First-principles data

compound & space group & lab value & theory & atomic volume [A^3/atom] \\
\hline
YHfC$_{2}$ & #166 & - & DFT (LDA) & 13.5 \\
A15 Mo3Si & Pm-3n & volume 14.58 Å³/atom (diffraction) & PET-OMAD-S (machine-learned potential) & 14.3 \\
MgCdO$_{2}$ & #129 & - & DFT (LDA) & 11.3 \\
tungsten (W) & - & volume 15.85 Å³/atom (298 K, diffraction) & CHGNet 0.3.0 (machine-learned potential) & 16.2 \\